First-principles data

orthorhombic ruthenium diboride, neutral B_{i}, 24-atom host supercell, B-rich regime / AM05 (remark: doubtful: it includes the strain energy of another functional's geometry) / energy of formation 2.51 eV
Al5PAs4(010) surface (space group Cm, monoclinic), 6.0-Å-thick slab / DFT-PBEsol / VBM depth below vacuum 5.43 eV
β-Y2Si2O7 (space group C2/m), neutral Si vacancy, 33-atom cell, from the pure elements / PW91 (remark: doubtful: it includes the strain energy of another functional's geometry) / energy of formation 14.77 eV
IrAgTe4 (space group P21/c), (010) surface, 6.6 Å film / DFT-PBEsol / mean nearest-neighbour distance 2.633 Å / extent of the slab's atomic coordinates along the surface normal 5.122 Å / minimum interatomic distance 2.570 Å
CdTeMoO6 (space group P-421m, tetragonal), 2D sheet, 2 monolayers / HSE06@PBE / calculated direct gap E_g,dir 4.724 eV; vs lab value: bulk CdTeMoO6 (tetragonal, P-421m): band gap = 3.59 eV
FeCoNi (space group Imm2, orthorhombic) / DFT (LDA) (remark: doubtful) / density of states N(E) averaged over approximately E_F ± 0.2 eV 1.210 states/eV per atom / near-E_F spin polarization -51.66 %
KRb3Bi8 (space group P-4m2, tetragonal) / DFT-PBEsol / density of states N(E) averaged over approximately E_F ± 0.4 eV 0.531 states/eV per atom / energy of mixing ΔE_mix (reference states: KBi2 and RbBi2, both in space group Fd-3m) 0.571 meV per atom
InAlPSb (space group P3m1, trigonal) / DFT-PBE / cell length a 4.254 Å / lattice constant c 7.135 Å / D_calc 4.374 g/cm³ / mean nearest-neighbour distance 2.585 Å / minimum interatomic distance 2.534 Å
Sn4S5Se3 (space group Cm) / PBE+D3(BJ) / harmonic average of the effective mass of holes over crystal directions 0.830 m_e
rock salt magnesia / DFT (r2SCAN) / compression modulus 167 GPa; vs lab value: bulk modulus = 162 GPa (halite)
GaAlNAs(11-20) surface (space group P3m1, trigonal), 5.4-Å-thick slab / PW91 (remark: doubtful: it includes the strain energy of another functional's geometry) / surface energy σ 0.43 J/m²
AgCd2CCl (space group Pm, monoclinic) / DFT (r2SCAN) / cell length a 4.429 Å / b lattice parameter 4.574 Å / lattice constant c 4.575 Å
CoFe, (110) film, about 12 Å thick, with Ti for the outermost Fe / DFT-PBE / magnetization M 1.51 μB per atom
Sn2Si3C4Ge (space group Cm, monoclinic), neutral C_{Si} (next to 4 C), 30 atoms/cell / DFT-PBE / avg. 1NN radial relaxation around the defect (+ outward, − inward) -0.248 Å / maximum change in position of a host atom 0.252 Å
Si2SeS3 (space group C2) / PET-OMat-S (machine-learned potential) / Voigt–Reuss–Hill shear modulus 16.17 GPa / isotropic Young's modulus in the Voigt–Reuss–Hill (VRH) scheme 39.06 GPa / highest phonon frequency at q = 0 for the cell used in the calculation 519.0 1/cm / energy of mixing ΔE_mix (reference states: SiS2 and SiSe2, both in space group I-42d) 5.166 meV per atom / polycrystalline Poisson's ratio ν (Hill average) 0.208 / polycrystalline longitudinal sound velocity 4.091 km s⁻¹
Cu2GaAlO4 (space group C2/m, monoclinic), at a (10-10) biaxial strain of +2.4% / HSE03 / calculated largest E_g near the Fermi energy 2.355 eV / calculated gap between the highest occupied and lowest unoccupied levels 2.355 eV; vs lab value: unstrained CuAl0.5Ga0.5O2 (alloy, R-3m): band gap = 2.84 eV (optical absorption)
barium hydride chloride, slab model of the (100) surface, thickness ~9 Å, Ca replacing the outermost Ba atoms / DFT-PBEsol / VBM depth below vacuum 5.92 eV
wurtzite aluminum antimonide(11-20) surface (space group P63mc, hexagonal), 8.7-Å-thick slab / DFT (r2SCAN) / surface energy σ 0.58 J/m²
HfSeTe, 2D sheet / DFT (r2SCAN) (remark: doubtful) / work function φ 4.75 eV
Cd3MgZn2O6 (space group P31m, trigonal) / DFT (r2SCAN) / calculated band gap E_g 0.77 eV
fluorite-type strontium fluoride / DFT (LDA) / calculated band gap E_g 6.56 eV
LaNi2B2C (space group I4/mmm), neutral Ni-on-B antisite, 30-atom cell / LAK / density of states N(E) averaged over approximately E_F ± 0.4 eV 0.358 states/eV per atom
CsRb(110) surface (space group Pm-3m, cubic), 8.1-Å-thick slab / DFT (LDA) / surface energy σ 0.21 J/m²
Ge2STe (space group Cm, monoclinic) / DFT (LDA) / formation energy from the elements -0.18 eV per atom
tungsten disulphide, 2D sheet / hybrid DFT (HSE06) / calculated largest E_g near the Fermi energy 2.455 eV / calculated gap between the highest occupied and lowest unoccupied levels 2.455 eV
magnesium germanium nitride(11-20) surface (space group R-3m, rhombohedral), 5.9-Å-thick slab / DFT-PBE / calculated direct gap E_g,dir 0.836 eV; vs lab value: MgGeN2 (Pna21): band gap = 4.28 eV (film, optical transmittance)
Ta4Nb2C2N (space group P1, triclinic) / DFT (r2SCAN) / calculated band gap E_g 0.00 eV
SrFe2As2 (space group I4/mmm), (101) surface, 11.3 Å film / DFT-PBEsol (remark: doubtful) / calculated band gap E_g 0.00 eV
SiCO4 (space group C2221), Al substituting for Si, 1 in 4 / MACE-MPA-0 (machine-learned potential) / substitutional energy 0.94 eV
PdAu (space group Pm-3m, cubic) / PW91 (remark: doubtful) / density of states N(E) averaged over approximately E_F ± 0.4 eV 0.632 states/eV per atom
In4GaP5 (space group R3m) / DFT-PBEsol / second-order elastic constant C13 39.17 GPa / second-order elastic constant C33 133.8 GPa / second-order elastic constant C44 30.46 GPa / polycrystalline Poisson's ratio ν (Hill average) 0.286 / hardness (Vickers, empirical estimate) 5.215 GPa / polycrystalline longitudinal sound velocity 4.966 km s⁻¹
K2PbSiTe4 (space group C2/m, monoclinic) / DFT-PBE / density of states N(E) averaged over approximately E_F ± 0.2 eV 0.518 states/eV per atom / Voigt–Reuss–Hill shear modulus 10.26 GPa / isotropic Young's modulus in the Voigt–Reuss–Hill (VRH) scheme 27.09 GPa